DFT results

TiNbGa2As2 (P4mm) was studied in PET-OMAD-S (machine-learned potential) (remark: without LO-TO splitting), where its ω_max(Γ) equals 270 cm⁻¹.

Within MACE-MPA-0 (machine-learned potential), Nb6Ta (I4/mmm) (remark: without LO-TO splitting) is found to have an ω_max(Γ) of 208 cm⁻¹.

Ca6Ga2O (Fm-3m) was studied in DFT-PBEsol (remark: without LO-TO splitting), where its ω_max(Γ) equals 319 cm⁻¹.

Within DFT-PBEsol, Al3As2Ga3P4 (P3m1) (remark: without LO-TO splitting) is found to have an ω_max(Γ) of 457 cm⁻¹.

Within PET-MAD-S 1.6 (machine-learned potential), C2In2TiZr3 (P3m1) (remark: without LO-TO splitting) is found to have an ω_max(Γ) of 561 cm⁻¹.

Within EAM (force field), AlTi4W5 (P4/mmm) (remark: doubtful: it relaxed to a cell whose proportions differ from the given one's by over 8%; without LO-TO splitting) is found to have an ω_max(Γ) of 275 cm⁻¹.

Within PET-OMAD-S (machine-learned potential), CuSnSr (P63/mmc) (remark: without LO-TO splitting) is found to have an ω_max(Γ) of 193 cm⁻¹.

Within DFT-PBEsol, FeIr2Rh (I-4m2) (remark: without LO-TO splitting) is found to have an ω_max(Γ) of 219 cm⁻¹.

Within DFT-PBEsol, C2CsPtRb (P3m1) (remark: without LO-TO splitting) is found to have an ω_max(Γ) of 1794 cm⁻¹.

Ba3Nb2O9Zr (P-3m1) was studied in SevenNet-0 (machine-learned potential) (remark: without LO-TO splitting), where its ω_max(Γ) equals 617 cm⁻¹.

Bi4BrClLa2O8 (I4/mmm) was studied in MACE-MPA-0 (machine-learned potential) (remark: without LO-TO splitting), where its ω_max(Γ) equals 502 cm⁻¹.

B5GaN3Sb3 (Cm) was studied in PET-OMAD-S (machine-learned potential) (remark: without LO-TO splitting), where its ω_max(Γ) equals 1159 cm⁻¹.

Within DFT (r2SCAN), ordered Si0.5Ge0.5 (P-6m2) (-0.75% biaxial strain in the (10-10) plane) (remark: without LO-TO splitting) is found to have an ω_max(Γ) of 477 cm⁻¹. Experimentally, Si0.5Ge0.5 (diamond-type random alloy, Fd-3m) has a highest zone-centre phonon of 490 cm⁻¹ (film, 300 K, Raman scattering).

Cd3HgS2Se2 (R3m) was studied in PET-OMat-S (machine-learned potential) (remark: without LO-TO splitting), where its ω_max(Γ) equals 266 cm⁻¹.

C6H3F5O3Se (P-1) (at 1.5 GPa) was studied in r2SCAN+D3(BJ) (remark: without LO-TO splitting), where its ω_max(Γ) equals 3381 cm⁻¹.

Within DFT-PBEsol, AlMoNb2 (Fm-3m) (remark: without LO-TO splitting) is found to have an ω_max(Γ) of 322 cm⁻¹.